alpha-SnF2 (C2/c): theory against experiment

Volume: calculated: r2SCAN+rVV10 16.68 Å³/atom; r²SCAN 17.59 Å³/atom | expt.: 17.76 Å³/atom (diffraction)
Formation energy: calculated: r²SCAN -2.402 eV/atom; r2SCAN+rVV10 -2.451 eV/atom | expt.: -672.1 kJ/mol, or -2.322 eV per atom (formation enthalpy, at 298 K, by solution calorimetry); -649 kJ/mol, or -2.24 eV/atom (formation enthalpy, monoclinic)
Poisson's ratio: calculated: r²SCAN 0.21 | expt.: 0.216 (monoclinic, single crystal, 293 K, Hill average of single-crystal constants, ultrasonic pulse)
Bulk modulus: calculated: r²SCAN 17.9 GPa | expt.: 17.19 GPa (monoclinic, single crystal, 293 K, adiabatic, Hill average of single-crystal constants, ultrasonic pulse)
Shear modulus: calculated: r²SCAN 13.1 GPa | expt.: 12.06 GPa (monoclinic, single crystal, 293 K, Hill average of single-crystal constants, ultrasonic pulse)